Calculated properties

Within PBE, Zr2FeB2 (P4/mbm) is found to have an average volume per atom of 12.7 A^3/atom.
Ba2BiTaO6 (P4/mmm) (external pressure of 4 GPa) was studied in LDA, where its average volume per atom equals 14.9 A^3/atom.
ordered CdSe0.5Te0.5 (R3m) was studied in PBE, where its average volume per atom equals 33.0 A^3/atom.
AlInGa2O6 (P-3m1) was studied in PBEsol, where its average volume per atom equals 10.7 A^3/atom.
Within SevenNet-l3i5+D3(BJ) (machine-learned potential), Sr6GaN5 (P63/mcm) (+1% biaxial strain in the (0001) plane) is found to have an average volume per atom of 20.9 A^3/atom. In the lab, unstrained Sr6GaN5 (P63/mcm) shows a volume of 20.85 Å³/atom (173 K, diffraction).
ordered Ge2.5Si0.5N4 (F-43m) was studied in SevenNet-0+D3(BJ) (machine-learned potential), where its average volume per atom equals 9.8 A^3/atom.
PtCdPb (F-43m) was studied in SCAN, where its average volume per atom equals 22.8 A^3/atom.
Within MACE-MPA-0 (machine-learned potential), FeCo4Ni3 (P-4m2) is found to have an average volume per atom of 11.1 A^3/atom.
LaGdO3 (P3m1) was studied in MACE-MPA-0 (machine-learned potential), where its average volume per atom equals 15.5 A^3/atom.
B-Ta2O5 (C2/c) was studied in r²SCAN, where its average volume per atom equals 12.0 A^3/atom. Experimentally, Ta2O5 (Pmmm) has a volume of 12.73 Å³/atom (diffraction).
TiGeSi (Fdd2) was studied in PET-OMAD-S (machine-learned potential), where its average volume per atom equals 14.6 A^3/atom.
CaSc2Si2O8 (P-3c1) was studied in PBE, where its average volume per atom equals 14.9 A^3/atom.
Within PBEsol, InGaNSb (R3m) is found to have an average volume per atom of 21.4 A^3/atom.
Within SevenNet-l3i5 (machine-learned potential), B11 TiAu (P4/nmm) is found to have an average volume per atom of 17.2 A^3/atom. When TiAu (Pm-3m) is measured, the volume is 17.23 Å³/atom (diffraction).
Within MS2, Sr2HfRuO6 (P4/mmm) is found to have an average volume per atom of 12.9 A^3/atom.
Within PBEsol, ordered Sn0.375Si0.625 (P-43m) is found to have an average volume per atom of 25.0 A^3/atom.